First-principles data

1. FePtNi4 in P2/m: HSE06 net magnetic moment 1.2 μB/atom
2. L21 MnPd$_{2}$In, -0.75% (001) biaxial strain: WC net magnetic moment 1.1 μB/atom
3. La2FeCoO6 in R-3: PBEsol net magnetic moment 0.5 μB/atom
4. Co1 Cu2 in P$\bar{3}$m1, trigonal: optPBE-vdW net magnetic moment 0.5 μB/atom
5. WCo4Al3 in I4/mmm: WC net magnetic moment 0.3 μB/atom
6. Co1 Fe1 Si1 Ta1 in F$\bar{4}$3m, cubic: WC net magnetic moment 0.5 μB/atom
7. Al2 Fe5 in R$\bar{3}$m, rhombohedral: r2SCAN net magnetic moment 1.7 μB/atom
8. D019 Fe3Ga in P63/mmc, +0.8% biaxial strain in the (10-10) plane: r2SCAN net magnetic moment 1.9 μB/atom
9. Sr2Fe2OS2Br2 in I4/mmm: HSE06 net magnetic moment 0.9 μB/atom
10. O2 Sb1 Sm2 in I4/mmm, tetragonal: HSE06 net magnetic moment 2.0 μB/atom
11. Co1 Fe1 Pt4 Ta2 in Cmmm, orthorhombic: HSE06 net magnetic moment 0.6 μB/atom
12. Cr2 Mn1 Se4 in P$\bar{1}$, triclinic, -2% (001) biaxial strain: r2SCAN (remark: doubtful) net magnetic moment 0.0 μB/atom
13. NiPSe3 in C2/m: r²SCAN+SOC (remark: not the ground state) net magnetic moment 0.4 μB/atom
14. gamma′-trinickel aluminide in Pm$\bar{3}$m, cubic, +1.6% (001) biaxial strain: MS0 net magnetic moment 0.3 μB/atom; vs experiment: unstrained Ni3Al (L12, Pm-3m): saturation moment per atom = 0.0575 μB
15. CrPd2Ni3P3 in Amm2: PBEsol net magnetic moment 0.2 μB/atom
16. fct iron platinum, +1% uniaxial deformation along [100]: HSE12s net magnetic moment 1.9 μB/atom; vs experiment: unstrained FePt (P4/mmm): net moment = 1.7 μB/atom